PbGa2S4 (Fddd): calculated and measured properties

Density
- calculated, r²SCAN+rVV10: 4.9 g/cm³
- calculated, r²SCAN: 4.81 g/cm³
- expt.: 4.858 g/cm³ (orthorhombic, single crystal, calculated from X-ray cell)
- expt.: 4.8 g/cm³ (orthorhombic)

Bulk modulus
- calculated, r²SCAN+rVV10: 49 GPa
- expt.: 47.3 GPa (high-pressure synchrotron powder XRD)

Direct gap
- calculated, r²SCAN: 2.84 eV
- calculated, HSE: 3.28 eV
- expt.: 2.91 eV (smallest direct gap, 300 K, optical absorption)

Band gap
- calculated, r²SCAN+rVV10: 2.68 eV
- calculated, HSE: 3.19 eV
- calculated, r²SCAN: 2.77 eV
- expt.: 2.46 eV (orthorhombic, single crystal)
- expt.: 2.38 eV (orthorhombic)